Simulation summary

LDA+SOC predicts that MgSnSb2 (space group R3m) (remark: doubtful) has an electronic density of states near the Fermi level (within about 0.2 eV) of 0.162 states/eV per atom.

r2SCAN+rVV10 predicts that Zr3Se5Te (space group P3m1) (remark: doubtful) has an electronic density of states near the Fermi level (within about 0.2 eV) of 0.094 states/eV per atom.

r2SCAN gives Ni3PtSi4 (space group R3) an electronic density of states near the Fermi level (within about 0.2 eV) of 0.365 states/eV per atom.

PBE gives Ga2NP (space group P3m1) (under 2.5 GPa) an electronic density of states near the Fermi level (within about 0.2 eV) of 0.078 states/eV per atom.

LDA predicts that manganese monosulfide (space group P63/mmc) (under 2.5 GPa) (remark: doubtful) has an electronic density of states near the Fermi level (within about 0.2 eV) of 0.309 states/eV per atom.

r2SCAN gives YCoAgB2 (space group I-4m2) an electronic density of states near the Fermi level (within about 0.2 eV) of 0.550 states/eV per atom, a spin polarization around the Fermi energy of -11.89 % and a maximum local spin moment of 1.237 μ_B.

RPBE gives fcc cobalt metal an electronic density of states near the Fermi level (within about 0.2 eV) of 1.189 states/eV per atom, an average vF of 3.711 10⁵ m/s, a spin polarization around the Fermi energy of -73.89 %, an isotropic shear modulus μ (Hill approximation) of 93.15 GPa, a VRH-averaged elastic modulus E of 239.6 GPa and an elastic stiffness constant C11 of 261.9 GPa. In the lab, it shows a Young's modulus of 199.7 GPa (β (fcc), 298 K) and a C11 of 225 GPa (298 K). In the lab, Co (P63/mmc) shows a shear modulus of 76.5 GPa.

PBEsol predicts that CoMnNa2O4 (space group I-4m2) (remark: doubtful) has an electronic density of states near the Fermi level (within about 0.2 eV) of 0.399 states/eV per atom and a spin polarization around the Fermi energy of -7.76 %.

PBEsol gives CrNbO4 (space group I-4m2) (+1% biaxial strain in the (001) plane) an electronic density of states near the Fermi level (within about 0.2 eV) of 0.128 states/eV per atom, a spin polarization around the Fermi energy of 68.22 %, a maximum local spin moment of 2.329 μ_B, a strain energy of 2.555 meV per atom and an average in-plane normal stress (+ tensile, − compressive) of 3.674 GPa.

PBEsol predicts that Fe2Hf (space group Fd-3m) has an electronic density of states near the Fermi level (within about 0.2 eV) of 0.815 states/eV per atom, a spin polarization around the Fermi energy of -4.48 % and a maximum local spin moment of 1.721 μ_B.

PBEsol gives Ge2Si2VW (space group P4/mmm) (ε_biax = -2% in the (001) plane) an electronic density of states near the Fermi level (within about 0.2 eV) of 0.330 states/eV per atom, a strain energy of 15.14 meV per atom and an average in-plane normal stress (+ tensile, − compressive) of -8.799 GPa.

PBE gives ordered W0.6Mo0.4 (space group C2/m) (strained +1.5% in shear between [001] and [010]) an electronic density of states near the Fermi level (within about 0.2 eV) of 0.520 states/eV per atom.

PBE predicts that HfMo2N4W (space group P2/m) (under 4 GPa) has an electronic density of states near the Fermi level (within about 0.2 eV) of 0.445 states/eV per atom.

PBEsol predicts that InPd2Sr2 (space group C2/c) (-0.8% uniaxial deformation along [001]) has an electronic density of states near the Fermi level (within about 0.2 eV) of 0.411 states/eV per atom, a strain energy of 0.306 meV per atom and a uniaxial stress (+ tensile, − compressive) of -0.493 GPa.

r2SCAN gives ordered Co2Hf0.5Zr0.5Si2 (space group Cmmm) (ε_biax = +3% in the (001) plane) an electronic density of states near the Fermi level (within about 0.2 eV) of 0.470 states/eV per atom, a strain energy of 30.09 meV per atom and an average in-plane normal stress (+ tensile, − compressive) of 11.72 GPa.

LDA predicts that HfGeN2 (space group P4/mmm) has an electronic density of states near the Fermi level (within about 0.2 eV) of 0.369 states/eV per atom and an average vF of 7.343 10⁵ m/s.

PBE predicts that a sheet of vanadium(IV) telluride (remark: doubtful) has an electronic density of states near the Fermi level (within about 0.2 eV) of 0.607 states/eV per atom and a spin polarization around the Fermi energy of 7.41 %.

SCAN predicts that Ba2Bi (space group I4/mmm) (ε_biax = +2% in the (001) plane) has an electronic density of states near the Fermi level (within about 0.2 eV) of 0.465 states/eV per atom.

LDA predicts that AgInSSe (space group P3m1) (lattice fixed to that of AuInSSe) (remark: doubtful: the k-mesh, or the interpolation on it, may be too coarse) has an electronic density of states near the Fermi level (within about 0.2 eV) of 0.278 states/eV per atom.

SCAN predicts that cubic niobium(IV) carbide has an electronic density of states near the Fermi level (within about 0.2 eV) of 0.345 states/eV per atom and an average vF of 8.630 10⁵ m/s.

PBE predicts that CoIr2Ru3 (space group C2/m) (ε_biax = +1% in the (100) plane) has an electronic density of states near the Fermi level (within about 0.2 eV) of 1.066 states/eV per atom, a spin polarization around the Fermi energy of -2.23 % and a maximum local spin moment of 0.810 μ_B.

AM05 predicts that B2 RuSi (ε_biax = +0.8% in the (001) plane) (remark: doubtful) has an electronic density of states near the Fermi level (within about 0.2 eV) of 0.117 states/eV per atom.

PBEsol predicts that ferrous selenide (space group P63/mmc) has an electronic density of states near the Fermi level (within about 0.2 eV) of 1.049 states/eV per atom, an average vF of 2.705 10⁵ m/s, a spin polarization around the Fermi energy of -36.80 % and a maximum local spin moment of 1.750 μ_B.

revTPSS gives C2HfMoN2Zr2 (space group Cm) (ε_biax = +2.25% in the (001) plane) an electronic density of states near the Fermi level (within about 0.2 eV) of 0.479 states/eV per atom.

LDA predicts that BaCa3O (space group Pm-3m) has an electronic density of states near the Fermi level (within about 0.2 eV) of 0.698 states/eV per atom.

PBEsol gives Ni8CP (space group P4/mmm) an electronic density of states near the Fermi level (within about 0.2 eV) of 1.384 states/eV per atom, a spin polarization around the Fermi energy of -38.10 % and a maximum local spin moment of 0.700 μ_B.

PBE predicts that Co3Fe2Pd3 (space group P-4m2) (lattice fixed to that of Fe2Co3Ni3) has an electronic density of states near the Fermi level (within about 0.2 eV) of 0.664 states/eV per atom, a spin polarization around the Fermi energy of -48.46 % and a maximum local spin moment of 2.895 μ_B.

rVV10 predicts that ordered Hf0.5Ti0.5SeTe (space group P3m1) has an electronic density of states near the Fermi level (within about 0.2 eV) of 0.358 states/eV per atom.

PBE gives Ta2Nb2MoC5 (space group R-3m) (+3% biaxial strain in the (0001) plane, other dimensions held) an electronic density of states near the Fermi level (within about 0.2 eV) of 0.456 states/eV per atom, a strain energy of 42.68 meV per atom and an average in-plane normal stress (+ tensile, − compressive) of 19.32 GPa.

revTPSS predicts that YRh2Si2 (space group I4/mmm) (at 4 GPa) has an electronic density of states near the Fermi level (within about 0.2 eV) of 0.395 states/eV per atom.

LDA gives PtNiO2 (space group R-3m) (remark: not the ground state; doubtful: the smearing may have much effect on the result) an electronic density of states near the Fermi level (within about 0.2 eV) of 0.708 states/eV per atom, an average vF of 3.128 10⁵ m/s, a spin polarization around the Fermi energy of 12.22 % and a maximum local spin moment of 0.340 μ_B.

PBEsol gives TaNbC2 (space group P-6m2) an electronic density of states near the Fermi level (within about 0.2 eV) of 0.400 states/eV per atom, an average vF of 4.434 10⁵ m/s, an isotropic shear modulus μ (Hill approximation) of 153.9 GPa, a VRH-averaged elastic modulus E of 399.2 GPa, an elastic stiffness constant C11 of 598.0 GPa and an elastic stiffness constant C12 of 191.8 GPa.